DFT results

With AM05, we obtain for HfMgAs₂ (space group I-42d) (remark: doubtful: it includes the strain energy of another functional's geometry) a formation energy of -0.42 eV per atom. Experiment gives CuTi (P4/nmm) a formation enthalpy of -22.2 kJ/mol (powder, calorimetry). With MS2, we obtain for CuTi (space group Amm2) (remark: doubtful: it includes the strain energy of another functional's geometry) a formation energy of 0.07 eV per atom. Calculations on TiSiO₄ (space group P2/c) with PBEsol yield a formation energy of -2.90 eV per atom. Calculations on ordered Hf₀.₅Zr₀.₅Mo₂ (space group F-43m) with optB88-vdW (remark: doubtful: it includes the strain energy of another functional's geometry) yield a formation energy of -0.16 eV per atom. Experiment gives CsI (Pm-3m) a formation enthalpy of -337 kJ/mol (298 K). Calculations on CsCl-type CsI (space group Pm-3m) with PBE+D3(BJ) (remark: doubtful: it includes the strain energy of another functional's geometry) yield a formation energy of -1.81 eV per atom. Calculations on GaInC₃N₆ (space group R3c) with rev-vdW-DF2 (remark: doubtful: it includes the strain energy of another functional's geometry) yield a formation energy of -0.03 eV per atom. Calculations on Hf₃WO₈ (space group C222) with PBEsol yield a formation energy of -3.06 eV per atom. With PET-OMat-S (machine-learned potential), we obtain for Mo2ReS6 (space group Cm) (remark: doubtful: it includes the strain energy of another functional's geometry) a formation energy of -0.69 eV per atom. Calculations on ordered ZrSn₀.₅Ge₀.₅SiN₄ (space group Pm) with MACE-MPA-0+D3(BJ) (machine-learned potential) yield a formation energy of -0.79 eV per atom. Calculations on ordered Ta₀.₅Nb₀.₅P (space group Cm) with PBE yield a formation energy of -0.99 eV per atom. With PBE, we obtain for AgNaGeS₃ (space group P2₁) a formation energy of -0.54 eV per atom. Calculations on Na2MgPb (space group P63/mmc) with TPSS (remark: doubtful: it includes the strain energy of another functional's geometry) yield a formation energy of -0.11 eV per atom.